Calculated properties

GGA-PBE gives TiSnSi₂O₈ [No. 143] (P3 order with 88% unlike pairs) a heat of formation of -2.5 eV per atom.
GGA-PBEsol gives RuCo₂PdSi₈ [No. 47] (at 4 GPa) a maximum first-shell bond length around silicon of 2.670 Å and a relative volume change of -2.253 %.
SevenNet-0 (machine-learned potential) gives LiAu6Cd [P4/mmm] a heat of formation of -0.2 eV per atom.
GGA-PBEsol predicts that IGZO [No. 160] (+1% uniaxial strain along [11-20]) has a strain energy of 0.458 meV atom⁻¹ and a uniaxial tensile stress (negative in compression) of 1.509 GPa.
In experiments on In (I4/mmm), the volume is 26.14 Å³/atom (diffraction). GGA-PBEsol gives indium [No. 229] a V/N of 25 Å^3/atom.
GGA-PBEsol predicts that TaNbAsP [No. 44] (-2.4% biaxial strain in the (100) plane) has a V/N of 16 Å^3/atom.
rev-vdW-DF2 predicts that MoReS4 [P-6m2] has a DOS within ~0.2 eV of EF of 0.618 states/eV per atom.
TPSS gives Mo₅B₂Si [No. 140] (at 10 GPa) a DOS within ~0.4 eV of EF of 0.595 states/eV per atom.
r2SCAN+rVV10 predicts that ScAl₃O₆ [No. 148] (on the lattice of GaAl3O6) has a calculated band gap of 6.0 eV.
rVV10 gives Ga₂NI [No. 156] a crystallographic density Dx of 5.162 g/cm3, an average nearest-neighbor distance of 2.535 Å, an a-axis length of 3.320 Å, a lattice parameter c of 37.79 Å and an average of the 3 shortest interatomic distances from the N site of 1.919 Å.
When unstrained LaScO3 (Pnma) is measured, the band gap is 6.0 eV (onset of optical conductivity). LDA predicts that orthorhombic lanthanum scandate [No. 62] (+3% uniaxial strain along [001]) has a calculated band gap of 3.8 eV.
PET-MAD-S 1.6 (machine-learned potential) predicts that HfTa₂Nb₄N₇ [No. 8] (+1% biaxial strain in the (001) plane, other dimensions held) has a strain energy of 4.042 meV atom⁻¹ and a half-trace of the in-plane stress tensor (compression negative) of 5.766 GPa.
GGA-PBE gives zinc metasilicate [No. 72] (started as C2/c) a polycrystalline transverse sound velocity of 3.030 km/s and an elastic-constant Debye temperature TD of 418.9 K.
PBE+rVV10L gives Sr₃InNbO₇ [No. 107] (remark: doubtful: it includes the strain energy of another functional's geometry) a heat of formation of -2.6 eV per atom.
GGA-PBE gives TiPt₂Se₆ [No. 164] a DOS within ~0.2 eV of EF of 0.263 states/eV per atom.
MACE-MPA-0 (machine-learned potential) gives NbMoPt₄Si₆ [No. 6] (-0.5% uniaxial strain along [010]) a strain energy of 0.192 meV atom⁻¹ and a uniaxial tensile stress (negative in compression) of -0.818 GPa.
PET-OMat-S (machine-learned potential) predicts that zinc-blende FeN [F-43m] (-1.6% uniaxial strain along [110]) has a strain energy of 1.371 meV atom⁻¹ and a uniaxial tensile stress (negative in compression) of -2.808 GPa.
PET-OMat-S (machine-learned potential) gives NaCl-type hafnium carbide (-0.8% biaxial strain in the (001) plane) a wavenumber of the lowest-lying optical phonon at the Brillouin zone centre (negative if imaginary) of 358.8 cm-1.
In experiments on CoFe (Pm-3m), the ordered moment is 2.8 μB (for Fe, ordered alloy, approximate, neutron diffraction and magnetization). AM05 predicts that B2 CoFe has a DOS within ~0.2 eV of EF of 0.728 states/eV per atom, a Fermi velocity averaged over the Fermi surface of 3.786 10⁵ m/s, a DOS spin polarization near EF of -57.14 % and a largest local spin magnetic moment μ_spin of 2.769 Bohr magnetons.
PBE+U predicts that Eu₃Ni₄Al₄ [No. 217] has a heat of formation of -0.4 eV per atom.
As measured, AgNbO3 (phase not stated) has a band gap of 2.86 eV. HSE06@PBE gives AgNbO3 [P4/mbm] a calculated band gap of 2.8 eV.
GGA-PBEsol predicts that RbH8GaN4 [P4/n] has a V/N of 10 Å^3/atom.
r²SCAN gives MnPt₅Ni₆ [No. 123] a V/N of 13 Å^3/atom.
GGA-PBE predicts that layered perovskite Sr₂MoO₄ [No. 139] has a DOS within ~0.2 eV of EF of 0.375 states/eV per atom.
MACE-MPA-0 (machine-learned potential) gives ordered Si₀.₆₂₅Ge₀.₃₇₅ [No. 215] (+1.2% biaxial strain in the (111) plane) a V/N of 22 Å^3/atom.
revPBE predicts that B2 nickel monoaluminide [No. 221] (+1% biaxial strain in the (001) plane) has a DOS within ~0.2 eV of EF of 0.435 states/eV per atom and a Fermi velocity averaged over the Fermi surface of 7.102 10⁵ m/s.
PET-OMat-S (machine-learned potential) predicts that Sc₂InBi₃ [No. 187] has a wavenumber of the lowest-lying optical phonon at the Brillouin zone centre (negative if imaginary) of 46.46 cm-1.
GGA-PBEsol predicts that MgZn₂O₃ [No. 8] (on the lattice of CdZn2O3) has a CBM effective mass of 0.20 m_0.
LDA+SOC predicts that YGa₂ [No. 191] has a DOS within ~0.2 eV of EF of 0.419 states/eV per atom and a Fermi velocity averaged over the Fermi surface of 6.367 10⁵ m/s.
HSE06@PBE predicts that tin carbide [No. 186] (-0.8% uniaxial strain along [1-100]) has a calculated Eg (direct) of 1.675 eV.
GGA-PBE predicts that Ga₂TiO₅ [No. 15] has a V/N of 11 Å^3/atom.
PBE+D3(BJ) predicts that MoSnS₃Se [No. 156] has a crystallographic density Dx of 5.281 g/cm3, an average nearest-neighbor distance of 2.510 Å, an a-axis length of 3.477 Å, a lattice parameter c of 11.71 Å and an average of the 6 shortest interatomic distances from the Mo site of 2.514 Å.